Calculated properties

According to DFT-PBE, rock-salt NaCl (Fm-3m) has a mean electron effective mass of 0.40 electron masses.

According to PET-MAD-S 1.6 (machine-learned potential), zinc-blende CdS (F-43m) (at 1 GPa) has a volume of 25.0 Å³ per atom. As measured, CdS (F-43m) at ambient pressure has a volume of 24.81 Å³/atom (diffraction).